Computed values

Task: estimate the DFT (LDA) result for C14 HfMn2 (P63/mmc).
Answer: energy of formation -0.24 eV/atom
Experimentally, HfMn2 (P63/mmc) has a formation enthalpy of -60.9 kJ/mol (powder, high-temperature direct synthesis calorimetry).

Q: What does AM05 give for erbium monosilicide (Cmcm)?
A: The energy of formation is -0.90 eV/atom.

Task: estimate the revPBE+D3 result for europium hexaboride (Pm-3m).
Answer: energy of formation -0.50 eV/atom

Task: estimate the r2SCAN+D3 result for dolerophanite (copper(II) oxysulfate).
Answer: volume 11.7 Å³/atom
Experiment gives Cu2O(SO4) (C2/m) a volume of 11.94 Å³/atom (diffraction).

Task: estimate the r2SCAN+rVV10 result for tetragonal cerium dicarbide (I4/mmm).
Answer: lattice constant a 3.788 Å and lattice constant c 6.368 Å
In experiments on it, a = 3.88, c = 6.49 Å (C11).

Task: estimate the HSE06 with spin-orbit coupling result for K3Cu3Th2S7 (Cmcm) (r²SCAN-relaxed geometry).
Answer: calculated band gap 2.32 eV
In experiments on it, the optical gap is 2.49 eV (at an unstated temperature, by optical spectroscopy).

Task: estimate the DFT-PBEsol result for stannite CCoTS.
Answer: volume 18.6 Å³/atom
Experimentally, it has a volume of 19.63 Å³/atom (diffraction).

Task: estimate the r2SCAN-L result for rock-salt NbC (Fm-3m) (remark: the same as its TO mode, since it is a metal in this method).
Answer: LO phonon at Γ 506 cm⁻¹

Task: estimate the r2SCAN+rVV10 result for gray tin (elemental tin).
Answer: elastic constant C33 68.8 GPa, elastic constant C44 33.0 GPa and elastic constant C66 33.0 GPa
Experimentally, Sn (Fd-3m) has a C44 of 36.2 GPa (semiconducting form).

Task: estimate the DFT-PBE result for hcp thallium metal.
Answer: bulk modulus 27 GPa
Experimentally, Tl (P63/mmc) has a bulk modulus of 35.9 GPa (hcp).

Q: What does r2SCAN, corrected for spin-orbit coupling give for AlB2-type HfB2 (P6/mmm)?
A: The energy of formation is -1.07 eV/atom.
In experiments on it, the formation enthalpy is -80 kcal/mol, or -1.16 eV/atom (298 K).

Q: What does DFT (LDA) give for B4 zinc(II) oxide?
A: The calculated least direct gap is 0.80 eV.
Experimentally, it has a band gap of 3.2 eV (wurtzite).

Q: What does vdW-DF3-opt2 give for tantalum(V) chloride (C2/m)?
A: The lattice constant a is 18.185 Å, the lattice constant b is 17.688 Å, the lattice constant c is 5.762 Å and the cell angle β is 90.48 degrees.

Q: What does DFT-PBEsol give for ferroelectric lithium metatantalate?
A: The volume is 10.5 Å³/atom.
Experimentally, it has a volume of 10.57 Å³/atom (293 K, diffraction).

Q: What does vdW-DF-cx give for Pb3(B3O7)(NO3) (Pnma)?
A: The calculated least direct gap is 3.06 eV.

Q: What does DFT-r2SCAN give for strontium (Fm-3m)?
A: The volume is 56.7 Å³/atom.
Experiment gives it a volume of 56.32 Å³/atom (diffraction).

Task: estimate the vdW-DF3-opt2 result for zinc-blende mercuric telluride.
Answer: TO phonon at Γ 104 cm⁻¹
As measured, HgTe (F-43m) has a zone-centre TO phonon of 116 cm⁻¹.

Task: estimate the B3LYP result for CsSmGeSe4 (P212121).
Answer: lattice constant a 7.008 Å, lattice constant b 7.292 Å and lattice constant c 19.137 Å
Experimentally, it has a = 6.707, b = 7.067, c = 18.334 Å (298 K, diffraction, on the paper's own axes).

Q: What does G₀W₀@r2SCAN give for dilead trioxide (P21/c) (r²SCAN-relaxed geometry)?
A: The calculated least direct gap is 2.31 eV.

Q: What does r2SCAN-L give for α-pentatantalum trisilicide (I4/mcm)?
A: The energy of formation is -0.57 eV/atom.
Experiment gives it a formation enthalpy of -0.412 eV/atom (298 K).

Q: What does HISS give for zinc-blende indium(III) phosphide (F-43m) (based on the r²SCAN-rVV10 crystal structure)?
A: The calculated least direct gap is 1.80 eV.
Experiment gives InP (F-43m) a band gap of 1.34 eV (zinc blende, 300 K).

Task: estimate the r2SCANh result for rhodochrosite (MnCO3) (R-3c) (remark: in its own antiferromagnetic order).
Answer: net moment 0.00 μB/atom

Task: estimate the HSE06+D3 result for Y5Sn3 (P63/mcm).
Answer: energy of formation -0.98 eV/atom
As measured, it has a formation enthalpy of -582.4 kJ/mol (calorimetry).

Q: What does DFT-PBE give for niobium(V) iodide (P-1)?
A: The calculated band gap is 0.96 eV.
Experiment gives NbI5 (phase not stated) a band gap of 1.0 eV.